crystal	space group	case	expt.	functional	remark	result
GaGePt6	I-42m	-	-	HSE06 hybrid DFT	-	calculated band gap 0.00 eV
C3H9ClSi	P21/m	at a pressure of 1 GPa	C3H9ClSi (P21/m) at ambient pressure: volume = 11.72 Å³/atom (157 K, diffraction)	r2SCAN+rVV10	-	volume per atom 9.8 Å³/atom
BaBi2Rh2	I4/mmm	-	-	DFT (PBEsol)	-	volume per atom 25.4 Å³/atom
Nb2MoWSe8	Pm	-1% biaxial strain in the (001) plane	-	GFN1-xTB (tight binding)	doubtful: it relaxed to a cell whose proportions differ from the given one's by over 8%	volume per atom 18.0 Å³/atom
HfO4Si	F-43m	uniaxial strain ε = -2.4% along [110]	unstrained HfO4Si (amorphous): band gap = 6.0 eV	DD-RSH-CAM	-	calculated band gap 9.46 eV
Ga3La4O12Sc	P-1	-	-	DFT (PBEsol)	-	B0 170 GPa
Cu6NiZn	P4/mmm	under biaxial strain of +1.5% in the (001) plane, other dimensions fixed	-	SevenNet-0 (machine-learned potential)	-	E(ε) − E(0) 4.447 meV per atom; mean in-plane stress σ∥ (positive = tensile) 3.781 GPa
Ge2La4SSe	Cmmm	-	-	HSE06 hybrid DFT	-	θD^el 281.7 K
Y5CoPd4	P4/mmm	-	-	PET-OMat-S (machine-learned potential)	-	formation energy per atom -0.74 eV/atom
AlB3N4	Imm2	-	-	rev-vdW-DF2	-	volume per atom 10.3 Å³/atom
STeTi	Aem2	-	-	BEEF-vdW	-	DOS within ~0.2 eV of EF 0.494 states/eV per atom
NbO7Y3	Cmcm	(001) in-plane biaxial strain of +1.6%	-	DFT (PBEsol)	-	volume per atom 13.1 Å³/atom
Sn7Si2C3	P3m1	-	-	r2SCAN meta-GGA	-	volume per atom 21.5 Å³/atom
Ir2TiVY	I-4m2	-	-	DFT (PBEsol)	-	calculated band gap 0.00 eV
In3Ti4V	I4/mmm	uniaxial strain ε = +3% along [100]	-	HSE06 hybrid DFT	-	volume per atom 17.9 Å³/atom
Pb2S3	C2/c	-	-	DFT (PBEsol)	-	average nearest-neighbor distance at the 6-coordinate S site 2.994 Å
Zr3Co2NiSi3	P3m1	-	-	DFT (PBEsol)	-	formation energy per atom -0.50 eV/atom
stannite Cu2SiTe4Zn	-	uniaxial strain ε = +3% along [110]	unstrained Cu2SiTe4Zn (stannite, I-42m): band gap = 1.47 eV (300 K, direct)	rSCAN	-	calculated band gap 0.32 eV
Hf3Ti5Zn2	Amm2	-	-	vdW-DF-cx	-	DOS within ~0.2 eV of EF 1.158 states/eV per atom
lime (CaO)	-	-	Poisson's ratio = 0.212 (rock salt, 298 K, Hill average of single-crystal constants, ultrasonic pulse), longitudinal speed of sound = 8.15 km/s (rock salt, polycrystal), transverse speed of sound = 4.88 km/s (rock salt, polycrystal), Debye temperature = 673 K (298 K, from elastic constants, sound velocities)	DFT (PBEsol)	-	Poisson's ratio (Hill) 0.219; longitudinal acoustic velocity (polycrystalline average) 8.055 km/s; isotropic aggregate VS 4.833 km/s; θD^el 667.8 K
Ba3Fe2Se9Sr	P3m1	at a pressure of 3 GPa	-	r2SCAN meta-GGA	not the ground state	ΔV/V -6.723 %
GaMg4Pb5	P4/mmm	-	-	r2SCAN meta-GGA	-	formation energy per atom -0.02 eV/atom
BS2SeY4	Imma	Imma site ordering, fraction of unlike pairs = 62%	-	PET-MAD-S 1.6 (machine-learned potential)	-	formation energy per atom -1.73 eV/atom
La4PSTe2	P2/m	-	-	r2SCAN meta-GGA	-	unit-cell parameter a 7.522 Å; b-axis lattice constant 4.355 Å; unit-cell parameter c 7.818 Å; ρ 5.985 g/cm3; ⟨dNN⟩ 3.038 Å; angle β between the conventional lattice vectors a and c 108.8 °
AuSi4Sb2	C2/m	+2% biaxial strain in the (001) plane, other dimensions held	-	HSE06 hybrid DFT	-	DOS within ~0.2 eV of EF 0.258 states/eV per atom; E(ε) − E(0) 9.634 meV per atom; mean in-plane stress σ∥ (positive = tensile) 3.341 GPa
CdGa2	I4/mmm	-	-	DFT-LDA	-	volume per atom 18.6 Å³/atom
CuO2Sn	C2/m	under biaxial strain of -4.5% in the (010) plane, other dimensions fixed	-	HSE06+D3(BJ)	-	maximum atom-resolved spin moment 0.701 Bohr magnetons
CoPt3	I4/mmm	-	-	EAM (force field)	-	lowest Γ-point phonon frequency excluding acoustic modes (imaginary reported as negative) 105.1 1/cm
Ni3Sn	I4/mmm	-	-	OFR2	-	DOS within ~0.2 eV of EF 0.646 states/eV per atom; average Fermi velocity 3.916 10⁵ m/s
Be3MgSe4	P-43m	-	-	DFT (PBEsol)	-	volume per atom 19.1 Å³/atom
CFI3	Pnma	at a pressure of 1.5 GPa	-	r2SCAN+D3(BJ)	doubtful	average electron effective mass 1.59 m_e
CoGa2Ta	Cmcm	-	-	vdW-DF2	-	DOS within ~0.2 eV of EF 0.573 states/eV per atom